First-principles data

Q: What does GGA-PBE give for trigonal YSc2N3 in P-3m1 (under uniaxial strain of -1% in the [0001] direction)?
A: The mean transverse strain is 0.192 %.

Q: What does r²SCAN give for monoclinic ordered PtNiSi0.5Ge1.5 in Pm (+3% isotropic strain within the (010) plane)?
A: The lattice constant a is 5.643 Å, the lattice constant b is 3.453 Å, the lattice constant c is 6.162 Å, the density is 10.42 g/cm³, the mean distance to the nearest neighbour is 2.408 Å and the shortest distance from Si to its first shell of neighbours is 2.336 Å.

Q: What does GGA-PBEsol give for cubic FeCoNi2 in F-43m?
A: The volume is 11 Å³/atom.

Task: estimate the GGA-PBE result for monoclinic CdZnNb2Se7 in C2.
Answer: formation energy -0.5 eV/atom

Task: estimate the GGA-PBEsol result for rhombohedral ordered Zn0.5Hg0.5Se0.5Te0.5 in R3m.
Answer: lattice constant a 4.291 Å, lattice constant c 21.34 Å, density 6.920 g/cm³ and mean distance to the nearest neighbour 2.593 Å

Q: What does DFT-LDA give for tetragonal ordered MgS0.25Se0.25Te0.5 in I4/mmm (remark: doubtful: it includes the strain energy of another functional's geometry)?
A: The energy relative to the P4/mmm order is -36.50 meV/atom.

Q: What does DFT-LDA give for hexagonal tin carbide in P63mc (input structure: variant 2 in space group P63mc) (remark: doubtful: it includes the strain energy of another functional's geometry)?
A: The formation energy is 0.8 eV/atom.

Q: What does MACE-MPA-0 (machine-learned potential) give for monoclinic Fe5CoNi2B8 in Pm (under uniaxial strain of -1% in the [100] direction)?
A: The volume is 8 Å³/atom.

Task: estimate the GGA-PBE result for a two-dimensional crystal of Ge2MoCrTe6 (in-plane uniaxial ε = +1%, ⊥ shortest lattice translation).
Answer: ionization energy 5.0 eV

Q: What does GGA-PBE give for orthorhombic calcium orthostannate in Pbam?
A: The lowest optical phonon at the zone centre (negative if imaginary) is 98.47 cm⁻¹, the mean electronic relative permittivity is 3.958 and the long-wavelength refractive index (mean over directions) is 1.990.

Q: What does GGA-PBEsol give for trigonal Mg3MnZn2O6 in P3m1 (P3m1-ordered, unlike-pair fraction 25%) (remark: not the ground state)?
A: The density of states within about 0.4 eV of the Fermi level is 0.045 states/eV per atom, the spin polarisation near the Fermi level is 61.92 % and the largest spin moment on one atom is 3.813 μB.

Task: estimate the PBE+U result for orthorhombic sodium manganese pyrophosphate in Imma.
Answer: formation energy -2.6 eV/atom

Q: What does GGA-PBEsol give for KCrAs2O7 in C2 (-3% biaxial strain in the (001) plane) (remark: doubtful: the cells may differ in a second way, such as a distortion that only some of them made, so their differences needn't come from the stated change)?
A: The volume is 18 Å³/atom.

Q: What does GGA-PBEsol give for orthorhombic Ag3Cu3Sn2 in Pmm2 (+1% isotropic strain within the (001) plane)?
A: The volume is 16 Å³/atom.

Task: estimate the TPSS result for cubic CsBaI3 in Pm-3m (lattice parameters set to CsPbI3 values).
Answer: calculated band gap 4.0 eV

Q: What does RPBE give for Janus SnSSe in P3m1 (under 2 GPa)?
A: The calculated band gap is 0.6 eV.
When SnSSe (alloy, P-3m1) is measured, the band gap is 1.59 eV (nanostructure, diffuse reflectance).

Q: What does optB88-vdW give for trigonal zirconium ditelluride in P-3m1 (+0.75% isotropic strain within the (0001) plane)?
A: The volume is 32 Å³/atom.

Q: What does GGA-PBEsol give for monoclinic Li3Cu4NbO8 in C2/m?
A: The volume is 10 Å³/atom.

Task: estimate the GGA-PBEsol result for tetragonal ordered AlP0.75As0.25 in I-42m (+1% isotropic strain within the (001) plane).
Answer: strain normal to the (001) plane -1.047 %

Task: estimate the GGA-PBE result for β-quartz silica.
Answer: energy relative to the C2221 structure 9.51 meV/atom

Q: What does GGA-PBEsol give for SrAl2ZrO6 in R32?
A: The formation energy is -3.1 eV/atom.

Task: estimate the DFT-LDA result for tetragonal RbZrFeAs2 in I-4m2 ((101)-layered antiferromagnetic order).
Answer: density of states within about 0.4 eV of the Fermi level 0.692 states/eV per atom and largest spin moment on one atom 2.465 μB

Task: estimate the PET-MAD-S 1.6+D3(BJ) (machine-learned potential) result for monoclinic YScAlN3 in P2/c (under 15 GPa).
Answer: volume 11 Å³/atom

Q: What does GGA-PBE give for IrCo2 in C2/c (-0.75% biaxial strain in the (001) plane)?
A: The volume is 12 Å³/atom.